crystal; symmetry; case; method; remark; result; measured
GeGaSbSe; -; sheet; r²SCAN; doubtful; ionization potential (IP) 5.1 eV; -
Pb3SnS4; Pm; neutral S vacancy (site 3 of 4), 32-atom cell, from the pure elements; rVV10; -; energy of formation 2.3 eV; -
Ni₃Sb; Pm-3n, cubic; neutral N interstitial, 32-atom cell, Ni-rich; PET-OMat-S (machine-learned potential); -; energy of formation 1.6 eV; -
tetragonal HfO₃Sr; -; -; r²SCAN; -; "cell parameter a 5.743 angstrom; c 8.294 angstrom"; -
(10-10) IrLa₂ surface; P-3m1, trigonal; 7.3 Å film; GGA-PBEsol; -; density of states within about 0.2 eV of the Fermi energy 1.449 states/eV per atom; -
Al₈Fe₄U; C2/m, monoclinic; -; r²SCAN; doubtful: the cell isn't fully relaxed; "density of states within about 0.4 eV of the Fermi energy 0.595 states/eV per atom; spin polarisation of the electronic states near the Fermi level -46.44 %; highest spin moment of any atom 2.457 μ_B"; Al8Fe4U (I4/mmm): ordered moment 1.08 μB (single crystal, for Fe, 4.2 K, single-crystal neutron diffraction)
BaO₈P₂Th; C2/c, monoclinic; -; r²SCAN; -; "cell parameter a 12.75 angstrom; b lattice parameter 5.455 angstrom; c 9.557 angstrom"; -
SbTa₂Ti; P4₂/mmc, tetragonal; Hf substitutional on Ti, 1 in 8; HSE; -; density of states within about 0.4 eV of the Fermi energy 0.744 states/eV per atom; -
LaTa2Fe3; P4/mmm; (110) surface, 4.3 Å film; r²SCAN; doubtful: the reference from which the result counts may be unsound; specific surface energy 1.4 J/m2; -
Al₅Ba₄GaSr; P-6m2, hexagonal; neutral vacancy on the Al sublattice (6-fold site), 33-atom cell; WC; -; density of states within about 0.4 eV of the Fermi energy 0.675 states/eV per atom; -
HfMoZr; -; (100) film, about 8 Å thick, with Sc for the outermost Zr; HISS; -; calculated electronic band gap 0.0 eV; -
FeO₆Sb₂; -; (100) film, about 9 Å thick, with Se for the outermost O; LDA; doubtful: so small a gap may close between the k-points; calculated electronic band gap 0.0 eV; -
SrLa3Zn2; P4/mmm; -; PET-OMat-S (machine-learned potential); -; "arithmetic mean of the Voigt and Reuss shear moduli 16.88 GPa; VRH Young's modulus 41.83 GPa; single-crystal elastic constant C11 51.51 GPa; single-crystal elastic constant C12 21.39 GPa; single-crystal elastic constant C13 17.09 GPa; single-crystal elastic constant C33 33.36 GPa"; -
AlCrMn; I4mm, tetragonal; -; MS1; -; "density of states within about 0.2 eV of the Fermi energy 0.551 states/eV per atom; Fermi-surface average of vF 3.211 10⁵ m/s"; -
Al₄Ca₂InPt₃; P-4m2, tetragonal; neutral In self-interstitial, 30-atom cell; rev-vdW-DF2; -; density of states within about 0.4 eV of the Fermi energy 0.429 states/eV per atom; -
(11-20) Cd₃Mg₂STe₄ surface; R3m, rhombohedral; 6.7 Å film; HISS; -; calculated lowest direct band-gap energy E_dir 2.943 eV; -